chalcopyrite cadmium germanium phosphide (110) (8.1 Å film) was studied in GLLB-SC, where its computed VBM–CBM gap equals 1.81 eV. Experiment gives bulk CdGeP2 (chalcopyrite, I-42d) a band gap of 1.72 eV.
Within HSE03, trigonal Hg1 Se1 Te1 Zn1 (11-20) (space group P3m1, trigonal) (6.5 Å film) is found to have a computed VBM–CBM gap of 1.95 eV.
Within WC, InGa2Al2As2P3 (space group Cm) is found to have a computed VBM–CBM gap of 1.26 eV.
trigonal Se1 Te1 Zn2 (11-20) (space group P3m1, trigonal) (4.1 Å film) was studied in LDA, where its computed VBM–CBM gap equals 2.88 eV. When bulk ZnSe0.5Te0.5 (alloy, F-43m) is measured, the band gap is 2.12 eV.
Within PBE, cubic Co1 Sb1 Ta1 (110) (space group F-43m, cubic) (10.5 Å film) is found to have a computed VBM–CBM gap of 0.00 eV.
BC8 silicon (110) (7.0 Å film, hydrogen-capped) was studied in HSE06, where its computed VBM–CBM gap equals 1.80 eV. Experiment gives bulk Si (BC8, Ia-3) a band gap of 0.03 eV (direct).
The (11-20) surface of CuPt-ordered Ga2PAs (space group R3m) (9.8 Å film) was studied in HSE06@PBE, where its computed VBM–CBM gap equals 1.50 eV. When bulk GaP0.5As0.5 (alloy, F-43m) is measured, the band gap is 2.05 eV.
The (100) surface of GaAl2As3 (space group Imm2) (8.1 Å film) was studied in LDA, where its computed VBM–CBM gap equals 1.14 eV.
Within PBE, monoclinic As1 Nb3 P5 Ta3 (space group Cm, monoclinic) is found to have a computed VBM–CBM gap of 0.00 eV.
trigonal Pb3 S1 Te2 (space group P-3m1, trigonal) was studied in HSE03, where its computed VBM–CBM gap equals 0.94 eV.
Within HSE06, hexagonal boron nitride (BN) (space group P-6m2, hexagonal) is found to have a computed VBM–CBM gap of 5.65 eV. In the lab, it shows an optical gap of 6.04 eV (deep-UV cryogenic micro-photoluminescence of the exciton).
Within HSE03, triclinic Ge2 O8 Si1 Sn1 (space group P-1, triclinic) is found to have a computed VBM–CBM gap of 3.48 eV.
LaSc (space group Pmma) was studied in TPSS, where its computed VBM–CBM gap equals 0.00 eV.
trigonal Al1 Ga1 N2 (11-20) (space group P3m1, trigonal) (9.4 Å film) was studied in LDA, where its computed VBM–CBM gap equals 2.31 eV.
A sheet of Hf2Pt2SeS7 was studied in HSE06, where its computed VBM–CBM gap equals 1.92 eV.
Within HSE06, In3Al3P4As2 (space group Cm) is found to have a computed VBM–CBM gap of 2.27 eV.
The (11-20) surface of wurtzite MgSe (space group P63mc) (10.5 Å film) was studied in r²SCAN, where its computed VBM–CBM gap equals 3.49 eV. Experiment gives bulk MgSe (zincblende, F-43m) a band gap of 4.0 eV.
orthorhombic Al1 As1 Ga1 N1 (space group Pmm2, orthorhombic) was studied in revPBE+D3(BJ), where its computed VBM–CBM gap equals 0.00 eV.
Within PBE0@PBE, AlInGa2P3As (space group Pm) is found to have a computed VBM–CBM gap of 2.42 eV.
Within HSE06@PBE, cubic As1 Li4 P3 Zn4 (space group P-43m, cubic) is found to have a computed VBM–CBM gap of 1.70 eV.
β-bismuth(III) arsenate (001) (5.8 Å film) was studied in PBE+D3, where its computed VBM–CBM gap equals 2.61 eV.
NaLuS2 (space group R-3m) was studied in HSE06@PBE, where its computed VBM–CBM gap equals 3.36 eV.
Within r²SCAN, the (11-20) surface of NaSnP (space group P63mc) (3.8 Å film) is found to have a computed VBM–CBM gap of 0.84 eV. Experiment gives bulk NaSnP (P63mc) a band gap of 0.95 eV (powder, diffuse reflectance).
Ti2HfCN2 (space group P-3m1) was studied in WC, where its computed VBM–CBM gap equals 0.00 eV.